Simulation summary

Calculations on hexagonal GaTe (P63/mmc) (-1.2% uniaxial deformation along [1-100]) with r2SCAN yield a calculated minimum direct band gap of 1.290 eV. Measurements on GaTe (P63/mmc) find a smallest direct gap of 1.45 eV (film, optical transmission).

Calculations on ZrTiBSe (P-6m2) with r2SCAN yield a near-Fermi-level density of states (DOS, window half-width ≈ 0.2 eV) of 0.475 states/eV per atom.

With HSEsol, we obtain for 1T-VTe2 (P-3m1) a net magnetic moment μ of 0.5 μB/atom.

Calculations on SC16 GaAs (+2.25% (111) biaxial strain, out-of-plane dimension fixed) with PBEsol yield a lowest optical phonon frequency at Γ (imaginary shown as negative) of 58.97 cm⁻¹.

Calculations on Na3WO3F3 (R3) with r2SCAN yield a K0 of 52 GPa.

Calculations on Pd2Ba2SiGe5 (Amm2) (+1.2% [010]/[100] shear strain) with SevenNet-0 (machine-learned potential) yield a lowest optical phonon frequency at Γ (imaginary shown as negative) of 42.48 cm⁻¹.

With HSE12, we obtain for Cu2BaSrAs2 (P-3m1) (remark: doubtful) a calculated minimum direct band gap of 1.120 eV.

Calculations on B3AlP2Sb2 (P3m1) with HSE06 yield a calculated energy band gap of 0.6 eV.

Calculations on ZrHf2N2 (C2/m) with HSE12+SOC yield a near-Fermi-level density of states (DOS, window half-width ≈ 0.4 eV) of 0.223 states/eV per atom.

Calculations on Nb3Mo3Al2C4 (P3m1) with MS1 (remark: doubtful: it includes the strain energy of another functional's geometry) yield a ΔHf of -0.2 eV per atom.

Calculations on V2Hf2C3N (Pmmm) (in the unit cell of Hf2Ta2C3N) with LDA (VWN) yield a near-Fermi-level density of states (DOS, window half-width ≈ 0.2 eV) of 0.423 states/eV per atom.

With r2SCAN, we obtain for Ag2Al2SeS3 (C2) a V/N of 22 A^3/atom.

Calculations on Sr2AgO2Br (R-3m) with HSE06 yield a calculated minimum direct band gap of 4.373 eV.

With LAK, we obtain for Ir2SrGe2 (I4/mmm) a V/N of 20 A^3/atom.

With PBEsol, we obtain for In2Al2Sb3As (P-4m2) a V/N of 30 A^3/atom.

With HISS, we obtain for AlCoIrZr (F-43m) a V/N of 15 A^3/atom.

With M11, we obtain for CdCaSrAsSb (Cmc21) (-2% uniaxial deformation along [100]) a calculated energy band gap of 5.5 eV.

With BLYP, we obtain for LiHfRhPb (F-43m) (remark: without LO-TO splitting) an ω_max(Γ) of 321 cm⁻¹.

With PBEsol, we obtain for Zr2HfC3 (P3m1) (biaxial ε∥ = -0.8%, (0001) plane) an elastic strain energy of 1.394 meV atom⁻¹ and an average in-plane normal stress (+ tensile, − compressive) of -1.776 GPa.

With r²SCAN+D3(BJ), we obtain for SiSe2F5 (C2/m) (+1.5% [100]/[010] shear strain) a mean nearest-neighbour (NN) spacing of 1.841 Å, a shortest Se–neighbor distance in the first coordination shell of 2.345 Å and a longest Se–X distance (X = first-shell neighbor) of 2.717 Å.

With PBEsol, we obtain for Sc2Sr2O5 (C2/m) (at 10 GPa) a lowest optical phonon frequency at Γ (imaginary shown as negative) of 129.2 cm⁻¹, an average ε∞ of 4.342 and a static refractive index n(0) averaged over directions of 2.084.

Calculations on ordered ZnSe0.5Te0.5 (P3m1) with PBEsol yield a mh* (harmonic average over directions) of 0.222 m_e, a Hill shear modulus of 25.23 GPa, an E_VRH of 65.81 GPa, a C11 of 91.37 GPa and a C12 of 41.37 GPa.

Calculations on YBO2S (Cmc21) with SevenNet-l3i5 (machine-learned potential) yield an elastic-constant Debye temperature TD of 323.5 K.

With r²SCAN+SOC, we obtain for PtPdSi4 (P4/mmm) (at 5 GPa) a V/N of 15 A^3/atom.

With HISS, we obtain for Rh2CuAl (I4/mmm) (on the lattice of Pt2CuAl) a calculated energy band gap of 0.0 eV.

With MACE-MPA-0 (machine-learned potential), we obtain for Ni4TiMg (F-43m) a K0 of 155 GPa.

With rev-vdW-DF2, we obtain for HfSnSiGeO7 (P1) (-3.6% uniaxial deformation along [001]) a calculated energy band gap of 3.0 eV.

With PBEsol, we obtain for ordered RuSi0.5Ge1.5 (P3m1) a c-axis resistivity scaling figure of merit (ρ0λ) of 22.72 10⁻¹⁶ Ω m².

With TM, we obtain for ordered Sn0.25Si0.75 (Cm) (remark: doubtful: the gap is so narrow that the bands may be crossed or inverted) a calculated energy band gap of 0.1 eV.

Calculations on HgCaI2 (R-3m) with PET-OMat-S (machine-learned potential) yield a V/N of 49 A^3/atom.

Calculations on InAgGeTeS3 (P1) with PBEsol yield an effective mass of electrons of 0.19 m_e.

With PBEsol, we obtain for BeCuGaSe3 (Cm) a K0 of 73 GPa.